{"compound": "USb2 (uranium diantimonide)", "space_group": "P4/nmm", "system": "+0.5% uniaxial strain along [100]", "measured": "unstrained USb2 (P4/nmm): a = 4.272, c = 8.741 Å (diffraction); unstrained USb2 (tetragonal, P4/nmm): density 10.04 g/cm³", "method": "DFT (PBEsol)", "lattice constant c [Å]": 8.503, "density [g/cm³]": 10.40, "mean distance to the nearest neighbour [Å]": 3.050, "shortest distance from Sb to its first shell of neighbours [Å]": 3.007, "longest distance from Sb to its first shell of neighbours [Å]": 3.207, "mean transverse strain [%]": -0.208}
{"compound": "Na2CsSbSe4", "space_group": "I-42m", "system": "-0.8% uniaxial strain along [100]", "method": "DFT (PBEsol)", "hole mass (harmonic mean over directions) [m_e]": 1.921, "energy relative to the unstrained cell [meV/atom]": 0.204, "uniaxial stress, positive in tension [GPa]": -0.219}
{"compound": "CaAt2 (calcium astatide)", "space_group": "P-3m1", "method": "r2SCAN+D3(BJ)", "remark": "doubtful", "electron effective mass [electron masses]": 0.68}
{"compound": "Nb3W5", "space_group": "Im-3m", "system": "-1.2% biaxial strain in the (001) plane", "method": "hybrid DFT (HSE06)", "calculated band gap [eV]": 0.00}
{"compound": "Sn6SiO8", "space_group": "F-43m", "measured": "Sn6SiO8 (P63mc): volume 18.77 Å³/atom (diffraction)", "method": "DFT (PBEsol)", "volume [Å³ per atom]": 18.1}
{"compound": "In3Cu4Ni4Pd", "space_group": "P3m1", "method": "PET-OMat-S (machine-learned potential)", "elastic constant C11 [GPa]": 212.5, "elastic constant C12 [GPa]": 108.7, "elastic constant C13 [GPa]": 84.08, "elastic constant C33 [GPa]": 203.0, "elastic constant C44 [GPa]": 19.54}
{"compound": "Hf2Sc2O7", "space_group": "Fd-3m", "method": "SevenNet-l3i5 (machine-learned potential)", "shear modulus (Hill average) [GPa]": 82.54, "Young's modulus (Hill average) [GPa]": 212.8, "elastic constant C11 [GPa]": 329.1, "elastic constant C12 [GPa]": 87.37, "elastic constant C44 [GPa]": 63.67, "Poisson's ratio (Hill average)": 0.289}
{"compound": "Zn3Mg3Se5Te", "space_group": "P3m1", "method": "PET-OMat-S (machine-learned potential)", "bulk modulus [GPa]": 47}